Simulation summary

DFT-HSE06 run on Al3AgY3Ge2 [P-62m, no. 189] finished: computed bandgap = 0.00 eV
r2SCAN+D3(BJ) run on Zn5Cu4Pd (110) [P4/mmm, no. 123], 8.3 Å film finished: computed bandgap = 0.00 eV
DFT-r2SCAN run on ordered HfS0.5Se1.5 [P2/m, no. 10], two-dimensional structure, 2 layers finished: computed bandgap = 0.88 eV; vs experimental value: bulk HfS0.5Se1.5 (alloy, P-3m1): band gap = 1.35 eV (300 K, optical absorption edge)
DFT-HSE06 run on AlAu5Pd6 (001) [Immm, no. 71], 12.4 Å film finished: computed bandgap = 0.00 eV
BEEF-vdW run on Co2Ir3W, slab cut parallel to the (110) plane, about 8 Å thick (on the ordered crystal's own axes), with Ru for the outermost Co finished: computed bandgap = 0.00 eV
DFT-r2SCAN run on Cu6Sr2As5 (101) [I4/mmm, no. 139], 4.1 Å film finished: computed bandgap = 0.00 eV
TM run on Al4MoNb3 [I4mm, no. 107] finished: computed bandgap = 0.00 eV
DFT-PBEsol run on Sc5GeS4, slab cut parallel to the (110) plane, about 12 Å thick ({210} on the underlying cubic axes), with Y for the outermost Sc finished: computed bandgap = 0.00 eV
PBEsol0 run on Rb2OsO4 [I-42m] finished: computed bandgap = 3.34 eV
HSE12s run on MnRbP (100) [P4/nmm, no. 129], 13.4 Å film finished: computed bandgap = 0.00 eV
HISS run on ordered LaNiGe0.5Si0.5 (11-20) [P-6m2, no. 187], 4.1 Å film finished: computed bandgap = 0.00 eV
DFT-r2SCAN run on Al5IrFe4, slab cut parallel to the (110) plane, about 8 Å thick, with In for the outermost Al finished: computed bandgap = 0.00 eV
DFT-HSE06 run on Sn3NiFe2 [Cmmm, no. 65] (remark: doubtful: the cell isn't fully relaxed) finished: computed bandgap = 0.00 eV
DFT-HSE06 run on CuCo3 (110) [P4/mmm, no. 123], 8.7 Å film finished: computed bandgap = 0.00 eV
r2SCAN+rVV10 run on ordered CdS0.4Se0.6 (100) [C2, no. 5], 9.5 Å film finished: computed bandgap = 1.27 eV
DFT-HSE06 run on Ni2IrSb6 (10-11) [P-31m, no. 162], 11.3 Å film finished: computed bandgap = 0.00 eV
DFT-r2SCAN run on Pd4Te [P-421c], (001) surface, 8.6 Å film finished: computed bandgap = 0.00 eV
HSE06+D3(BJ) run on ordered SnS1.6Se0.4 [C2/m, no. 12] (remark: doubtful: the k-points may have missed a band edge, or a crossing of bands) finished: computed bandgap = 1.74 eV; vs experimental value: SnS1.6Se0.4 (alloy, P-3m1): band gap = 1.9 eV (300 K, piezoreflectance)
DFT-PBEsol run on PtNi3La2Ge4 [P-4m2, no. 115] finished: computed bandgap = 0.00 eV
evGW@r2SCAN run on Sn5CdTeS5 [Cm, no. 8] finished: computed bandgap = 1.03 eV
DFT-r2SCAN run on Ta3Au [P4/mmm] finished: computed bandgap = 0.00 eV; vs experimental value: Ta3Au (A15, Pm-3n): band gap = 0 eV (a metal, no gap)
DFT-r2SCAN run on SrZn3 [R-3m], (11-20) surface, 6.5 Å film finished: computed bandgap = 0.00 eV
PBEsol+DMFT run on CrSc2F8 (110) [C2/m, no. 12], 5.1 Å film finished: computed bandgap = 3.36 eV
HISS run on ordered Cs0.25Rb0.75ScS2 [R3m, no. 160] finished: computed bandgap = 3.38 eV
DFT-PBEsol run on AlCoLa [C2/m, no. 12] finished: computed bandgap = 0.00 eV
OFR2 run on Pb6S5Te [P2/m] finished: computed bandgap = 0.39 eV
HSE06@PBE run on LaCO (010) [C2/m, no. 12], 4.0 Å film finished: computed bandgap = 5.03 eV
PBEsol+D3(BJ) run on ordered In0.25Al0.5Ga0.25As0.5Sb0.5 [Cm, no. 8] finished: computed bandgap = 0.34 eV
DFT-HSE06 run on Cd2Hg2STe3 [Cm], (010) surface, 11.2 Å film finished: computed bandgap = 1.40 eV
DFT-HSE06 run on Rh2Ti2La (100) [I4/mmm, no. 139], 4.3 Å film finished: computed bandgap = 0.00 eV
HISS run on Ga2Nb2Hf (100) [P4/mbm, no. 127], 7.0 Å film finished: computed bandgap = 0.00 eV
DFT-HSE06 run on GaCoZr4 [P4/mcc, no. 124] finished: computed bandgap = 0.00 eV